We ran DFT (r2SCAN) on NaBi(CO3)2 (P-42m) and found that its formation energy is -1.51 eV atom⁻¹.
When BaGeBr4 (P21) is calculated with r2SCAN+rVV10, the cell volume per atom is 32.2 Å³ per atom.
We ran DFT (r2SCAN) on PdThAsN (P4/nmm, #129) and found that its ρ_calc is 9.65 g/cc, its cohesive energy (E_coh) is 5.74 eV atom⁻¹ and its density of states at the Fermi level is 0.386 per eV per atom.
When NiCs₄O₅ (P-1, #2) is calculated with r2SCAN+U, the formation energy is -1.19 eV atom⁻¹.
When Al₃Ir (P6₃/mmc, #194) (compare: elements) is calculated with DFT (LDA), the V0 (LDA) is 14.93 Å³ per atom and the energy of formation ΔEf (DFT-LDA) is -0.672 eV atom⁻¹.
We ran hybrid DFT (HSE06) on SnF2 (P41212) and found that its cell volume per atom is 20.3 Å³ per atom. In the lab, SnF2 (P212121) shows a volume of 18.11 Å³/atom (diffraction).
We ran DFT (PBE) on BiIn₅Mg₂ (P4/mmm, #123) and found that its formation energy is -0.03 eV atom⁻¹.
We ran DFT (r2SCAN) on MoTaN₂ (Pmmn, #59) and found that its magnetic moment per atom is 0.00 μ_B/atom.
When TiGeBr₆ (C2, #5) is calculated with HSE06+D3, the cell volume per atom is 28.5 Å³ per atom.
When CoKO₂ (P4₁2₁2, #92) is calculated with r2SCAN+rVV10, the ρ_calc is 3.62 g/cc, the decomposition energy (negative if stable) is 47 meV per atom and the cohesive energy (E_coh) is 4.38 eV atom⁻¹. Experimentally, CoKO2 (tetragonal, P4/nmm) has a density of 3.65 g/cm³ (powder, directly measured, not X-ray density).
When Co₂P (P4/nmm, #129) is calculated with DFT (r2SCAN), the magnetic moment per atom is 0.00 μ_B/atom.
When TaNiOs2 (Cmcm) is calculated with DFT (r2SCAN), the cell volume per atom is 14.0 Å³ per atom.
We ran DFT (r2SCAN) on Ir₂CeB₂C (I4/mmm, #139) and found that its magnetic moment per atom is 0.00 μ_B/atom.
When NiSrSi (P2₁3, #198) is calculated with DFT (r2SCAN), the ρ_calc is 4.66 g/cc, the decomposition energy (negative if stable) is -27 meV per atom, the cohesive energy (E_coh) is 4.26 eV atom⁻¹ and the density of states at the Fermi level is 0.20 per eV per atom.
We ran DFT (PBEsol) on ordered In₀.₅Al₀.₅N (I-42d, #122) (compare: mixture) and found that its volume calculated with the PBEsol functional is 12.70 Å³ per atom and its PBEsol formation energy is -0.705 eV atom⁻¹.
We ran DFT (PBE) on Mn₄MgCu₃O₁₂ (Im-3, #204) and found that its calculated min. direct gap is 0.16 eV.
When Al₂Mn₂LaB (P4/mmm, #123) (no spin) is calculated with DFT (PBE), the shear elastic modulus is 77 GPa and the Young's modulus (Y) is 190 GPa.
When SrLiP (P6₃/mmc, #194) is calculated with the RPA on formation and cohesion (on PBEsol's orbitals), the formation energy in the random phase approximation is -1.12 eV atom⁻¹ and the cohesive energy in the random-phase approximation is 3.23 eV atom⁻¹.
We ran hybrid DFT (HSE06) on InBiCs₂I₆ (Fm-3m, #225) and found that its calculated min. direct gap is 0.70 eV.
We ran DFT (PBE) on Al₂RhLi (Fm-3m, #225) and found that its magnetic moment per atom is 0.00 μ_B/atom.
We ran r2SCAN+U+rVV10 on MnNiCl₄ (P2₁2₁2, #18) and found that its magnetic moment per atom is 0.00 μ_B/atom.
When HgRbCl₃ (P4/mmm, #123) is calculated with DFT (r2SCAN), the electronic contribution to the dielectric constant from r2SCAN is 3.50.
We ran DFT (PBE) on MgBe2N2 (P-3m1) and found that its cell volume per atom is 7.7 Å³ per atom. Measurements on it find a volume of 7.70 Å³/atom (diffraction).
We ran r2SCAN+D4 on Zn₂Se₂·5H₂O (C2, #5) and found that its ρ_calc is 2.85 g/cc and its decomposition energy (negative if stable) is 38 meV per atom.